First-principles data

Within SevenNet-l3i5 (machine-learned potential), HfTa2NbC4 in P4/mmm is found to have an elastic constant C44 of 128.5 GPa, a Poisson's ratio (Hill average) of 0.265, a longitudinal speed of sound in a polycrystal of 6.508 km/s, a transverse speed of sound in a polycrystal of 3.679 km/s and an elastic Debye temperature of 538.0 K.
Within DFT (LDA), β-Ge3N4 in P6_3/m is found to have a mean electronic relative permittivity of 4.987, a long-wavelength refractive index (mean over directions) of 2.233 and a birefringence (extraordinary less ordinary index) of 0.028. As measured, Ge3N4 (Fd-3m) has a refractive index of 2.4 (Brillouin scattering combined with laser ultrasonics).